| crystal | space group | case | method | volume [Å³ per atom] | observed |
|---|---|---|---|---|---|
| Al3Ga4InSb8 | No. 160 | at 2 GPa | PBE+D4 | 28.7 | - |
| Ta5NbC6 | Pmmm | +0.75% biaxial strain in the (001) plane | PET-MAD-S 1.6 (machine-learned potential) | 11.2 | - |
| Zr2LaNaO6 | No. 38 | - | SevenNet-0 (machine-learned potential) | 14.6 | - |
| VWGeSi3 | No. 8 | - | r²SCAN | 13.5 | - |
| Ga2Sb2SeSTe4 | Imm2 | - | PET-OMat-S (machine-learned potential) | 27.6 | - |
| SnTiS4 | No. 156 | +2% (0001) biaxial strain | MACE-MPA-0+D3(BJ) (machine-learned potential) | 21.2 | - |
| dicobalt silicide (Co2Si) | No. 62 | FM ordering | GGA-PBE | 10.6 | Co2Si (Pnma): volume = 10.89 Å³/atom (diffraction) |
| MgHgSeTe | No. 123 | - | LDA | 23.8 | - |
| Sr4Al2PN | Amm2 | - | GGA-PBE | 29.3 | - |
| Ga4TeSe2S | No. 160 | - | CHGNet 0.3.0+D3(BJ) (machine-learned potential) | 23.9 | - |
| AgZr2 | No. 139 | at 4.5 GPa | GGA-PBEsol | 19.8 | AgZr2 (I4/mmm) at ambient pressure: volume = 21.08 Å³/atom (diffraction) |
| GaInPt | No. 216 | - | r²SCAN | 19.8 | - |
| GaAlY2N4 | No. 160 | - | PET-OMat-S+D3(BJ) (machine-learned potential) | 11.6 | - |
| ZnSnMg2O4 | No. 107 | at 2 GPa | GGA-PBEsol | 11.4 | - |
| TaPBr | P-3m1 | - | LDA | 18.6 | - |
| Ga3B3N4P2 | No. 156 | - | rev-vdW-DF2 | 12.0 | - |